Calculated properties

1. WMoC (space group P3m1, trigonal): r²SCAN bulk elastic modulus 309 GPa
2. Ca3PCl3 perovskite, (001) plane strained biaxially by -1.5%: PET-MAD-S 1.6+D3(BJ) (machine-learned potential) mean phonon thermal conductivity κph at a temperature of 300 K 4.668 W/m·K, lattice thermal conductivity perpendicular to the c axis at 300 K 4.898 W/m·K, c-axis κ_lat at 300 K 4.209 W/m·K, isotropic average of the lattice thermal conductivity tensor at 300 K in the absence of isotopic disorder 4.763 W/m·K
3. Al3PAs2 (space group I-4m2, tetragonal): LDA (remark: without LO-TO splitting) maximum zone-center phonon frequency (no LO-TO splitting) 430 cm^-1
4. LaZn5 (space group P6/mmm): PET-MAD-S 1.6 (machine-learned potential) ΔEf -0.37 eV atom⁻¹; vs lab value: formation enthalpy = -188.4 kJ/mol (powder, 298 K, solution calorimetry in liquid tin)
5. antifluorite dilithium sulfide (space group Fm-3m, cubic), uniaxially strained by -3% along [111], zero transverse strain: PET-OMAD-S (machine-learned potential) E_strain 3.699 meV per atom, stress along the uniaxial loading direction (positive for tension) -2.746 GPa
6. CuInO2 (copper indium oxide) (space group I-42d, tetragonal): PBE volume 14.3 A^3/atom; vs lab value: CuInO2 (R-3m): volume = 13.60 Å³/atom (diffraction)
7. BP (boron monophosphide) (space group P-6m2, hexagonal): PBE (remark: doubtful: it includes the strain energy of another functional's geometry) ΔE relative to the ZB phase 1351 meV per atom
8. SrCd2Sb2 (space group P-3m1, trigonal): PET-OMAD-S (machine-learned potential) (remark: without LO-TO splitting) maximum zone-center phonon frequency (no LO-TO splitting) 140 cm^-1
9. wurtzite beryllium monoxide, -1.5% biaxial (0001) strain at constant perpendicular cell length: HSE06@PBE calculated band-gap energy 9.85 eV; vs lab value: unstrained BeO (P63mc): band gap = 10.6 eV
10. B2 ZrRu (space group Pm-3m, cubic): r²SCAN D(E) averaged from about 0.2 eV below to about 0.2 eV above EF 0.254 states/eV per atom
11. Ti2CGe (space group P6_3/mmc, hexagonal), in the Ti2CS lattice: PBEsol basal-plane resistivity due to electron-phonon scattering at 300 K 34.95 uOhm cm, phonon contribution to the c-axis resistivity at 300 K 29.08 uOhm cm, λ 0.598, electron mean free path λ (300 K) 3.701 nm; vs lab value: unstrained Ti2CGe (211 MAX phase, P63/mmc): resistivity = 30 μΩ cm (300 K)
12. hexagonal gallium mononitride: AM05 calculated lowest direct bandgap 2.010 eV; vs lab value: band gap = 3.4 eV (2H)